Computed values

Task: estimate the vdW-DF-cx result for LiIBr₂ (P6₃/mmc, no. 194).
Answer: calculated smallest direct gap 0.701 eV

Q: What does PBEsol+DMFT give for MnSr₃N₃ (P6₃/m, no. 176) (-0.5% isotropic strain within the (0001) plane)?
A: The largest lasting moment of a d shell in the paramagnet is 1.773 μB, the largest instantaneous moment of a d shell is 2.324 μB and the mass enhancement of the quasiparticles is 3.202.

Q: What does r2SCAN+SOC give for ordered MnSn₀.₅Ge₀.₅ (I4mm, no. 107) (+1% isotropic strain within the (001) plane)?
A: The calculated band gap is 0.00 eV.

Task: estimate the PET-OMAD-S+D3(BJ) (machine-learned potential) result for TiLi₂I₆ (P3̄1m, no. 162).
Answer: formation energy -1.29 eV/atom

Task: estimate the MS2 result for ZrSeTe (P3m1).
Answer: density of states within about 0.2 eV of the Fermi level 0.164 states/eV per atom and mean Fermi velocity 3.175 10⁵ m/s

Q: What does GLLB-SC give for C₈H₂₆Al₂N₄ (P1̄, no. 2)?
A: The calculated smallest direct gap is 6.819 eV.

Q: What does r²SCAN give for Sc₄Ca₂SrO₉ (R32, no. 155)?
A: The density is 3.848 g/cm³, the mean distance to the nearest neighbour is 2.123 Å, the lattice constant a is 5.592 Å, the lattice constant c is 23.50 Å and the mean distance from the Sc site to its 6 nearest neighbours is 2.137 Å.

Q: What does r²SCAN give for rutile TiO₂ (P4₂/mnm, no. 136)?
A: The volume is 10.4 Å³/atom.
When it is measured, the volume is 10.41 Å³/atom (diffraction).

Task: estimate the MACE-MPA-0 (machine-learned potential) result for Ti₃SrBa₂O₉ (Amm2, no. 38) (-3% isotropic strain within the (010) plane).
Answer: energy relative to the unstrained cell 24.58 meV/atom and mean in-plane stress, positive in tension -10.74 GPa

Task: estimate the PBEsol result for Ag4CuIn (F-43m) (remark: without LO-TO splitting).
Answer: highest zone-center phonon frequency 285 cm-1

Task: estimate the r²SCAN result for AuS2Cl (C2221) (+0.5% uniaxial strain along [100]).
Answer: hole mass (harmonic mean over directions) 1.458 m_e

Q: What does optB86b-vdW give for AlIrVLi (F4̄3m, no. 216)?
A: The shear modulus (Hill average) is 94.11 GPa, the Young's modulus (Hill average) is 238.4 GPa, the elastic constant C11 is 246.9 GPa, the elastic constant C12 is 132.3 GPa, the elastic constant C44 is 131.3 GPa and the Poisson's ratio (Hill average) is 0.267.

Task: estimate the PET-OMAD-S (machine-learned potential) result for BiIn₂Cu₆Sb (P6̄m2, no. 187).
Answer: formation energy 0.16 eV/atom

Task: estimate the HISS result for ordered Ta₀.₅Nb₀.₅Ni₂ (P3̄m1, no. 164).
Answer: calculated band gap 0.00 eV

Task: estimate the MACE-MPA-0 (machine-learned potential) result for Cu3InSe6 (Cmmm).
Answer: volume 21.9 Å³/atom

Q: What does r²SCAN give for NbTiN₂ (P4/mmm, no. 123) (-0.8% isotropic strain within the (001) plane)?
A: The strain normal to the (001) plane is 0.433 %.

Q: What does PET-OMAD-S+D3(BJ) (machine-learned potential) give for SrKP (P4/nmm, no. 129)?
A: The elastic constant C44 is 3.09 GPa, the Poisson's ratio (Hill average) is 0.346, the longitudinal speed of sound in a polycrystal is 3.440 km/s, the transverse speed of sound in a polycrystal is 1.670 km/s and the elastic Debye temperature is 174.7 K.

Q: What does vdW-DF3-opt1 give for pyrite-type PbO₂?
A: The volume is 12.9 Å³/atom.
As measured, PbO2 (P42/mnm) has a volume of 13.87 Å³/atom (diffraction).

Task: estimate the HSE06+D3 result for CdN₃ (P2₁/c, no. 14) (8 GPa).
Answer: volume 13.0 Å³/atom

Q: What does PET-OMat-S (machine-learned potential) give for CdBeO₂ (I4̄2d, no. 122)?
A: The elastic constant C44 is 84.36 GPa, the Poisson's ratio (Hill average) is 0.316, the longitudinal speed of sound in a polycrystal is 6.009 km/s, the transverse speed of sound in a polycrystal is 3.115 km/s and the elastic Debye temperature is 469.9 K.

Q: What does PET-OMat-S (machine-learned potential) give for ScAl5As5Se (P1)?
A: The formation energy is -0.43 eV/atom.

Q: What does CHGNet 0.3.0 (machine-learned potential) give for La3AlO6 (R-3) (at 9 GPa)?
A: The volume is 13.5 Å³/atom.

Task: estimate the BEEF-vdW result for TaWN2 (Imm2).
Answer: volume 10.7 Å³/atom

Q: What does r2SCAN-L give for Bi₂O₂Te (I4/mmm, no. 139)?
A: The volume is 20.5 Å³/atom.